Lattice constant c: theory against experiment

chalcopyrite CdSnAs2: calculated: vdW-DF2 12.57 Å; LDA 11.89 Å; HSE06 11.99 Å; RPBE 12.31 Å; GGA-PBEsol 12.01 Å; PBE0 12.01 Å; r²SCAN 12.03 Å; GGA-PBE 12.19 Å | experiment: 11.918 Å (chalcopyrite, x-ray diffraction); 11.936 Å (chalcopyrite, 300 K)
KReO4 (I41/a): calculated: r²SCAN 12.51 Å | experiment: 12.699 Å (295 K, neutron powder diffraction)
K3DyV2O8 (P-3m1): calculated: PBE+U 7.688 Å | experiment: 7.605 Å (293 K, diffraction)
Cs3Bi2I6Cl3 (P-3m1): calculated: LDA 9.695 Å; HSE06 10.12 Å; optB88-vdW 9.997 Å; GGA-PBEsol 9.927 Å; GGA-PBE 10.33 Å; PBE0 10.21 Å; r²SCAN 10.11 Å; r2SCAN+D3 9.988 Å | experiment: 10.034 Å (trigonal layered <111> halide perovskite, 300 K, synchrotron powder XRD refinement)
SmMn2Ge2 (I4/mmm): calculated: GGA-PBEsol 10.87 Å | experiment: 10.896 Å (CeAl2Ga2 type); 10.889 Å (tetragonal ThCr2Si2-type, 300 K, powder XRD)
C14 Laves phase CaLi2 (P63/mmc): calculated: GGA-PBEsol 10.01 Å | experiment: 10.219 Å (diffraction); 10.25 Å (MgZn2 type (C14), X-ray diffraction)
K3B2Ta3O12 (P-62m): calculated: GGA-PBEsol 3.905 Å; r²SCAN 3.909 Å | experiment: 3.899 Å (single crystal, 298 K, X-ray diffraction); 3.899 Å (diffraction)
BaAgBi (P63/mmc): calculated: GGA-PBE 9.433 Å; r²SCAN 9.347 Å; GGA-PBEsol 9.122 Å | experiment: 9.125 Å (293 K, diffraction); 9.132 Å (powder XRD); 9.146 Å